Calculated properties

CdZn3Se4 in P-4m2, +1.5% biaxial strain in the (110) plane, other dimensions held / MS-PBEl / computed direct band gap 1.174 eV [observed: CdZn3Se4 (alloy, F-43m): band gap 2.46 eV (film, 15 K, photoluminescence)]
MgWRh<sub>2</sub> intermetallic in P4/mmm, +1.5% isotropic strain within the (100) plane / r2SCAN meta-GGA / computed bandgap energy 0.00 eV
lithium yttrium telluride (LiYTe<sub>2</sub>) in P-3m1 / SCAN+rVV10 / orientationally averaged effective hole mass (harmonic average) 0.339 m_e
Na2AgAuTe2 in P-6m2 / HSE06 hybrid DFT (remark: without LO-TO splitting) / highest Γ-point phonon frequency 165 cm-1
CoNi in R-3m / CHGNet 0.3.0 (machine-learned potential) / lowest ω<sub>opt</sub>(Γ) (< 0 if imaginary) 90.37 cm-1
hafnium indium nitride (Hf<sub>2</sub>InN) in P6<sub>3</sub>/mmc / optB88-vdW / ΔE<sub>f</sub> -1.21 eV/atom
ordered In<sub>0.25</sub>Ga<sub>0.75</sub>As<sub>0.5</sub>Sb<sub>0.5</sub> in R3m / GGA-PBEsol (remark: without LO-TO splitting) / highest Γ-point phonon frequency 249 cm-1
CaNi4O8 in R-3m, -1.5% uniaxial strain along [0001], other dimensions held / DFT-LDA / net spin moment 0.13 μ_B/atom
W2Ti2GeSi7 in P4mm / SOGGA11 / atomic volume 14.7 Å³/atom
Pd<sub>4</sub>Au intermetallic in C2/m / vdW-DF3-opt1 / N(E) within ~0.2 eV of E<sub>F</sub> 1.727 states/eV per atom
ordered MnFeIn<sub>0.5</sub>Ga<sub>1.5</sub> in Fmmm / GGA-PBEsol (remark: not the ground state) / net spin moment 1.08 μ_B/atom
Mg7ZnSn4 in P-43m / PBEsol+D3(BJ) / isotropic Poisson ratio (VRH) 0.308 / polycrystalline longitudinal elastic wave velocity v<sub>l</sub> 4.390 km s⁻¹ / S-wave velocity of the polycrystalline material 2.313 km s⁻¹ / θ<sub>D</sub> from elastic constants 266.5 K
indium aluminum oxide (InAlO<sub>3</sub>) in R3m / PET-OMAD-S (machine-learned potential) / second-order elastic constant C<sub>44</sub> 104.1 GPa / isotropic Poisson ratio (VRH) 0.303 / polycrystalline longitudinal elastic wave velocity v<sub>l</sub> 7.302 km s⁻¹ / S-wave velocity of the polycrystalline material 3.883 km s⁻¹ / θ<sub>D</sub> from elastic constants 582.1 K
B<sub>4</sub>AsP<sub>3</sub> in P6<sub>3</sub>mc / GGA-PBEsol / orientationally averaged effective hole mass (harmonic average) 0.345 m_e / polycrystalline shear modulus in the Voigt-Reuss-Hill approximation 154.3 GPa / Young's modulus E in the Hill approximation 351.7 GPa / second-order elastic constant C<sub>11</sub> 390.5 GPa / second-order elastic constant C<sub>12</sub> 62.80 GPa / second-order elastic constant C<sub>13</sub> 28.29 GPa
ordered BeSnP<sub>1.5</sub>As<sub>0.5</sub> in C2, -2.4% isotropic strain within the (001) plane / HSE06 hybrid DFT / computed bandgap energy 1.35 eV
h-BN, +2.4% equibiaxial strain in (0001), other strain components zero / GFN1-xTB (tight binding) / strain energy 33.34 meV/atom / average in-plane stress (tensile positive) 22.52 GPa
Te in P3<sub>1</sub>21 / DFT-LDA / computed bandgap energy 0.42 eV [observed: band gap 0.32 eV (298 K)]
ε-Cu<sub>3</sub>Sn in Pmmn, -3.6% equibiaxial strain in (010), other strain components zero / r2SCAN meta-GGA / lowest ω<sub>opt</sub>(Γ) (< 0 if imaginary) 107.1 cm-1
ordered Zr<sub>0.25</sub>Ti<sub>0.75</sub>CoSi in I4mm / r2SCAN meta-GGA / volumetric mass density 5.926 g/cm³ / average nearest-neighbor distance 2.402 Å / lattice parameter a 5.146 Å / c-axis length 12.34 Å / average distance from Zr to its 9 nearest neighbors 2.722 Å / average distance from Ti to its 9 nearest neighbors 2.681 Å
Ag2CdZn3Ga2S8 in P1 / r2SCAN meta-GGA / lattice parameter a 6.422 Å / cell length b 6.683 Å / c-axis length 7.917 Å / volumetric mass density 4.498 g/cm³ / average nearest-neighbor distance 2.336 Å / average distance from Ga to its 4 nearest neighbors 2.283 Å
ordered CuGa<sub>0.5</sub>Al<sub>0.5</sub>O<sub>2</sub> in Pnnm / HSE06 hybrid DFT / computed direct band gap 3.107 eV
CdSnS2 in P63mc / rVV10 / lowest ω<sub>opt</sub>(Γ) (< 0 if imaginary) 19.03 cm-1
ordered TaReS<sub>3.5</sub>Se<sub>0.5</sub> in P3m1 / r2SCAN meta-GGA / net spin moment 0.19 μ_B/atom
V<sub>4</sub>Cr intermetallic in I4/m / GGA-PBEsol / N(E) within ~0.2 eV of E<sub>F</sub> 1.401 states/eV per atom